DFT results

With revTPSS, we obtain for trigonal sodium lithium niobium oxide (NaLiNbO2) (P3m1, #156) (remark: doubtful: it includes the strain energy of another functional's geometry) an energy of formation of -1.71 eV per atom.
Calculations on TaSiGe2 (P-4m2) with rVV10 yield a volume of 24.5 Å³ per atom.
With MACE-MPA-0 (machine-learned potential), we obtain for trigonal potassium gold manganese chloride (K2AuMnCl6) (P-3m1, #164) a volume of 27.9 Å³ per atom.
Calculations on rhombohedral SnZn2SiO6 (R3, #146) (+3% (11-20) biaxial strain) with HSE06@PBE yield a calculated smallest direct gap of 3.534 eV.
Calculations on spinel CdIn2O4 (Fd-3m) with optB88-vdW yield a volume of 14.3 Å³ per atom. As measured, CdIn2O4 (Fd-3m) has a volume of 13.75 Å³/atom (diffraction).
Calculations on monoclinic strontium calcium nickel arsenide (SrCaNi4As4) (C2/m, #12) with DFT (PBEsol) yield a lattice constant a of 10.76 Å, a lattice constant b of 4.083 Å, a lattice constant c of 8.164 Å, a density of 6.630 g/cm³, a mean distance to the nearest neighbour of 2.497 Å and a β of the conventional cell of 112.4 °.
Calculations on Mg4Zn3O7 (R-3m) (R-3m order with 14% unlike pairs) with rigid-ion Morse (force field) yield an energy relative to the R3m order of 0.135 meV/atom.
With DFT (PBE), we obtain for α-TeO2 (-1.6% (001) biaxial strain) a strain normal to the (001) plane of 0.560 %.
Calculations on triclinic H2ZnSO5 (P-1, #2) (-1.2% (100) biaxial strain) with r2SCAN meta-GGA yield a volume of 9.6 Å³ per atom. In experiments on unstrained H2ZnSO5 (C2/c), the volume is 9.83 Å³/atom (diffraction).
Calculations on trigonal Lu2ScMg9 intermetallic (P-3m1, #164) with PW91 yield a calculated band gap of 0.00 eV.
Calculations on monoclinic Ta4Co6RhCu intermetallic (Cm, #8) (-1.6% (100) biaxial strain) with SevenNet-l3i5 (machine-learned potential) yield an energy relative to the unstrained cell of 6.051 meV/atom and a mean in-plane stress, positive in tension of -4.630 GPa.
With r2SCAN meta-GGA, we obtain for cubic K8SeO3 (Pm-3m, #221) (remark: doubtful: it includes the strain energy of another functional's geometry) an energy of formation of -1.12 eV per atom.
Calculations on orthorhombic perovskite NbKO3 with SevenNet-l3i5 (machine-learned potential) (remark: without LO-TO splitting) yield a top optical phonon of 601 cm⁻¹. When it is measured, the highest zone-centre phonon is 600 cm⁻¹ (orthorhombic perovskite, ceramic, 300 K, Raman).
With DFT (PBEsol), we obtain for Cu3NbTe2S2 (Cmm2) (on the lattice of Cu3NbSe2S2) a calculated band gap of 0.88 eV.
Calculations on monoclinic indium gallium scandium nitride (InGaSc2N4) (Pm, #6) with r2SCAN meta-GGA yield a density of 4.931 g/cm³, a mean distance to the nearest neighbour of 2.037 Å, a lattice constant a of 5.332 Å, a lattice constant b of 3.460 Å, a lattice constant c of 6.031 Å and a β of the conventional cell of 90.09 °.
With PET-OMat-S (machine-learned potential), we obtain for orthorhombic tantalum vanadium oxide (Ta3VO10) (Amm2, #38) (remark: doubtful: the cell's symmetry or starting geometry may have kept it from a lower structure) a lowest optical phonon at the zone centre (negative if imaginary) of -57.90 cm⁻¹.
With PBEsol+D4, we obtain for rock-salt CaO (Fm-3m) (+3% biaxial strain in the (001) plane, other dimensions held) an energy relative to the unstrained cell of 19.75 meV/atom and a mean in-plane stress, positive in tension of 7.231 GPa.
Calculations on trigonal lead tin bromide (PbSnBr6) (P312, #149) with r2SCAN+D3(BJ) yield a lattice constant a of 7.170 Å, a lattice constant c of 6.460 Å, a density of 4.650 g/cm³ and a mean distance to the nearest neighbour of 2.682 Å.
With DFT (PBEsol), we obtain for tetragonal yttrium gold antimonide (YAuSb2) (P4/nmm, #129) a density of states within about 0.2 eV of the Fermi level of 0.321 states/eV per atom.
Calculations on trigonal barium strontium tin oxide (BaSr2Sn3O9) (P-3m1, #164) with DFT (PBE) yield a volume of 14.1 Å³ per atom.
Calculations on Mn2FeCo (P4/mmm) with MEAM (force field) yield a lowest optical phonon at the zone centre (negative if imaginary) of 174.5 cm⁻¹.
Calculations on ilmenite-type MgSnO3 (R-3) (+1.5% uniaxial strain along [0001]) with rigid-ion Morse (force field) yield a volume of 11.6 Å³ per atom.
With DFT (PBEsol), we obtain for monoclinic tungsten molybdenum nitride (WMoN2) (Cc, #9) (+0.5% (010) biaxial strain) a density of states within about 0.4 eV of the Fermi level of 0.395 states/eV per atom, an energy relative to the unstrained cell of 1.086 meV/atom and a mean in-plane stress, positive in tension of 3.678 GPa.
Calculations on monoclinic zirconium molybdenum nitride (ZrMo3N4) (P2/m, #10) with BLYP (remark: without LO-TO splitting) yield a top optical phonon of 562 cm⁻¹.
With MACE-MPA-0 (machine-learned potential), we obtain for trigonal Zn2SeS (P3m1, #156) (P3m1 configuration, 38% heteroatomic pairs) an energy of formation of -0.76 eV per atom.
With MACE-MPA-0+D3(BJ) (machine-learned potential), we obtain for rhombohedral yttrium indium aluminum oxide (YIn2AlO6) (R3, #146) (+1.6% strain applied along the [0001] axis) a volume of 12.3 Å³ per atom.
Calculations on InS (R3m) with PBE+D3(BJ) (remark: without LO-TO splitting) yield a top optical phonon of 291 cm⁻¹. In experiments on InS (Pnnm), the highest zone-centre phonon is 317.6 cm⁻¹ (single crystal, 300 K, Raman scattering).
With DFT-LDA, we obtain for orthorhombic Ga2B3N4As (Imm2, #44) a volume of 9.2 Å³ per atom.
With PBEsol+D3(BJ), we obtain for alpha-GaLiO2 (R-3m, #166) a hole mass (harmonic mean over directions) of 1.477 m_e.
With DFT (PBEsol), we obtain for orthorhombic Hg2Pb2SeSTe2 (Pmm2, #25) an energy of formation of -0.14 eV per atom.
Calculations on tetragonal barium indium niobium oxide (Ba2InNbO6) (P4/mmm, #123) (-1% (001) biaxial strain) with vdW-DF2 (remark: doubtful: the gap is so narrow that the bands may be inverted) yield a mean electron mass of 0.45 electron masses.
Calculations on Ge2N2O (Cmc21) with DFT (PBEsol) (remark: doubtful: it includes the strain energy of another functional's geometry) yield an energy of formation of -0.59 eV per atom.